First-principles data

Bi₂O₂(TeO₃) [Aem2, No. 39] by r2SCAN+D4 => formation energy per atom -1.32 eV/atom
V₃Te(100) surface [Pm3̄n, No. 223] by r2SCAN => surface energy 1.95 J m⁻²
NdMnO₄ [I4₁/amd, No. 141] by r2SCAN => formation energy per atom -2.60 eV/atom
Lu₅Ge₃ [P6₃/mcm, No. 193] by r2SCAN => B0 84 GPa
SnS2 [Fd-3m], (311) surface by r2SCAN => surface energy 0.41 J m⁻²
La2NiP [P21/m] by r2SCAN => formation energy per atom -0.94 eV/atom
WAlSi [P3₂12, No. 153] by r2SCAN => shear modulus of elasticity 139 GPa, elastic modulus 341 GPa
Pd₃Au₁₃ [Amm2, No. 38] by r2SCAN => mass per unit volume 17.58 g/cc, E_hull (compound itself excluded from the hull) 7 meV atom⁻¹, crystal binding energy relative to isolated atoms 3.58 eV/atom, N(EF) 0.31 per eV per atom
Y₈Ti₄Sn₃SiO₂₈ [P2/m, No. 10] by r2SCANh => formation energy per atom -3.33 eV/atom
Y5Si3 [P63/mcm], interstitial B by r2SCAN => B binding energy (one added atom) -0.39 eV, excess volume of the cell with one added B atom over the pristine cell 9.3 Å3, change in the cell's net magnetic moment due to a single boron interstitial 2.14 μB
Cu₂CoO₃ [Pmmn, No. 59] by r2SCAN+U => total magnetic moment per atom 0.00 μB/atom
LiBa₄Sb₃O₁₂ [Im3̄m, No. 229] by r2SCAN+rVV10 => total magnetic moment per atom 0.00 μB/atom
Zr₃₅Ti₃₆NbAl₃₆ [R3̄m, No. 166] by r2SCAN => total magnetic moment per atom 0.00 μB/atom
CaTiTeO₆(101̄1) surface [P312, No. 149] by r2SCAN (remark: may be polar) => surface energy 1.04 J m⁻²
BaGa₂SiSe₆ [P1, No. 1] by DD-RSH-CAM with spin-orbit coupling => offset of the lowest direct gap above the band gap calculated with DD-RSH-CAM 0.22 eV
Cs3P2 [C2/c], (110) surface by r2SCAN+rVV10 => work function Φ 1.44 eV
Pd₆Te [R3̄m, No. 166] by r2SCAN+rVV10 => cell volume per atom 15.7 Å3/atom
rock-salt LuBi [Fm3̄m, No. 225] by r2SCAN+rVV10 => particle elongation (Gibbs–Wulff construction) 1, flatness of the Wulff construction 1, percentage of total facet area from the dominant form in the equilibrium morphology 100 %, average surface energy γ_avg of the Wulff particle 0.713 J m⁻², E_f of a 5 nm nanoparticle -0.734 eV/atom, sphericity of the Wulff shape 0.81
BaBi2O4 [C2/m] by r2SCAN, at 0 K, by one route => spontaneous polarization Ps 0 μC/cm2
B2 ScPd by r2SCAN => mass per unit volume 7.03 g/cc, E_hull (compound itself excluded from the hull) -67 meV atom⁻¹, crystal binding energy relative to isolated atoms 4.97 eV/atom, N(EF) 0.60 per eV per atom
K₁₁In₆Bi₉ [P1̄, No. 2] by r2SCAN+rVV10 => B0 22 GPa
ZnPtO₃ [R3̄, No. 148] by r2SCAN => B0 182 GPa
GdBiTe₃ [R3m, No. 160] by r2SCAN => formation energy per atom -0.93 eV/atom
double perovskite Sr₂AlTaO₆(311) surface by r2SCAN => ionization potential 5.15 eV
Ba2CaBi2 [Cmc21], Bi vacancy by the study of a defect in DD-RSH-CAM (with r2SCAN+rVV10's lattice and size correction) => depth of the deepest anion vacancy level from the nearest band edge (DD-RSH-CAM) 0.54 eV, donor level below the CBM (DD-RSH-CAM) 0.09 eV
monazite-type PrVO₄ by HSE06 (remark: 4f levels left out) => theoretical Eg^dir 5.19 eV, theoretical Eg^SOC 5.09 eV [expt.: PrVO4 (I41/amd): band gap = 3.06 eV (optical absorption)]
AgAuI₄ [C2/c, No. 15] by r2SCAN+rVV10 => B0 20 GPa
LiIn₂PSe₂(001) surface [I4̄m2, No. 119] by r2SCAN+rVV10 (remark: may be polar) => surface energy 1.08 J m⁻²
Rb2CdSiSe4 [I-42m] by r2SCAN => mass per unit volume 4.41 g/cc, E_hull (compound itself excluded from the hull) 19 meV atom⁻¹, crystal binding energy relative to isolated atoms 3.20 eV/atom
Cr3GeN [P-421m] by PBEsol (remark: the magnetic order is undecided) => total magnetic moment per atom 0.10 μB/atom
ErNi₂B [P6₂22, No. 180] by r2SCAN => shear modulus of elasticity 55 GPa, elastic modulus 147 GPa
Ba₈V₇O₂₂(001) surface [C2/m, No. 12] by r2SCAN+U => energy of adsorption of H₂O at a metal or metalloid ion site -0.88 eV, energy of adsorption of NH₃ at a metal or metalloid ion site -0.60 eV, ΔΔE_ads(H₂O − NH₃) at a metal/metalloid ion site -0.28 eV